Calculated properties

AlFe2V in I4/mmm, lattice parameters set to MnFe2Al values / PET-OMat-S (machine-learned potential) / bulk modulus 224 GPa
SiGe3 in P3m1, +0.75% biaxial strain in the (0001) plane / PBEsol (remark: doubtful: the gap is so narrow that the bands may be crossed or inverted) / computed minimum direct band gap 0.113 eV
ordered In0.5Ga0.25Al0.25Sb in Pmm2, uniaxial [010] strain of -1% / LDA / strain energy 0.702 meV atom⁻¹ / applied uniaxial stress (σ > 0 for tension) -0.715 GPa
manganous sulfide in R-3m, uniaxial [0001] strain of +0.8% / PBE / atomic volume 16.9 A^3/atom; vs expt.: unstrained MnS (F-43m): volume 21.95 Å³/atom (diffraction)
Al5Ni in R-3c / LDA / mean density of states in a window of roughly ±0.4 eV centred on E_F 0.447 states/eV per atom
AlN2Y in P4/mmm / SCAN / atomic volume 12.1 A^3/atom
O6Si2Ti in C222, under an applied pressure of 3 GPa / HSE06 / computed bandgap 6.18 eV
gadolinium oxyselenide in P-3m1, [0001] axis strained by +1.5%, remaining dimensions unchanged / SevenNet-l3i5+D3(BJ) (machine-learned potential) / strain energy 2.134 meV atom⁻¹ / applied uniaxial stress (σ > 0 for tension) 2.534 GPa
rutile tungsten(IV) oxide / r²SCAN+rVV10 (remark: doubtful: it includes the strain energy of another functional's geometry) / heat of formation -2.06 eV/atom; vs expt.: WO2 (P21/c): formation enthalpy -589.9 kJ/mol
C5Si3Ta3 in Cm / r²SCAN+rVV10 / computed bandgap 0.00 eV
CGeSn in P3m1 / r2SCAN / mean density of states in a window of roughly ±0.2 eV centred on E_F 0.364 states/eV per atom
cubic caesium lead fluoride in Pm-3m, -2% (001) biaxial strain / PBE (remark: doubtful; without LO-TO splitting) / highest-frequency Γ mode without LO–TO splitting 184 cm^-1